formula  symmetry  system  experiment  functional  remark  result
orthorhombic TiAl₂  Cmcm, No. 63  at the lattice parameters of TiSi₂  -  DFT-LDA  -  electronic density of states near the Fermi level (within about 0.2 eV) 0.536 states/eV per atom
Mg2CdHgSe4  I-42m  -  -  DFT-LDA  -  G_VRH 13.44 GPa; modulus of elasticity (Hill average) 37.25 GPa; elastic tensor component C11 67.35 GPa; elastic tensor component C12 51.21 GPa; elastic tensor component C13 48.82 GPa
rhombohedral Co₂SSe₂  R-3m, No. 166  at the lattice parameters of Mn₂SSe₂  -  r2SCAN+rVV10  -  electronic density of states near the Fermi level (within about 0.2 eV) 0.264 states/eV per atom
PtCu6Al7  P2/m  -  -  HSE06 hybrid DFT  -  electronic density of states near the Fermi level (within about 0.4 eV) 0.206 states/eV per atom
cubic PdAgZnIn  F-43m, No. 216  -  -  HSE06 hybrid DFT  -  E_form -0.37 eV per atom
hexagonal Mn₃ZnGe₂  P6/mmm, No. 191  -  -  SevenNet-0 (machine-learned potential)  -  E_form -0.03 eV per atom
hexagonal Pd₂BiTe  P-6m2, No. 187  uniaxial strain ε = +2.4% along [1-100]  -  HSE06 hybrid DFT  -  computed band-gap energy 0.00 eV
tetragonal Ta₁₂Os₃Ir  I4/mmm, No. 139  -  -  MACE-MPA-0 (machine-learned potential)  -  G_VRH 90.03 GPa; modulus of elasticity (Hill average) 244.7 GPa; elastic tensor component C11 389.8 GPa; elastic tensor component C12 252.5 GPa; elastic tensor component C13 222.8 GPa; elastic tensor component C33 429.5 GPa
MnIr2Ga4  R-3m  -  -  DFT (PBEsol)  -  K_0 169 GPa
C14H12N2O4  P-1  +1.6% biaxial strain in the (001) plane  unstrained C14H12N2O4 (P-1): volume 9.71 Å³/atom (173 K, diffraction)  PET-OMAD-S+D3(BJ) (machine-learned potential)  -  volume 9.0 Å3/atom
tetragonal Cu₂GaAlS₄  I-4, No. 82  -  -  DFT (PBEsol)  -  hole eff. mass (directional harmonic avg.) 0.501 mₑ
NbNi7  Fm-3m  -  -  TM  doubtful  E_form -0.07 eV per atom
ScYAl2O6  P-3m1  -  -  SevenNet-l3i5+D3(BJ) (machine-learned potential)  -  minimum optical phonon frequency ω_min at the Γ point (imaginary modes negative) 120.3 cm⁻¹
tetragonal MoCo₃  I4/mmm, No. 139  -  -  DFT (PBEsol)  -  electronic density of states near the Fermi level (within about 0.2 eV) 1.015 states/eV per atom; ⟨v_F⟩ 2.506 10⁵ m/s; spin polarization near E_F -12.39 %; max. atomic spin moment m_s 0.916 μ_B
MnCu2  Cmcm  -  -  DFT (PBEsol)  -  computed band-gap energy 0.00 eV
PdGe3  Pmmn  -  -  r2SCAN meta-GGA  -  volume 17.5 Å3/atom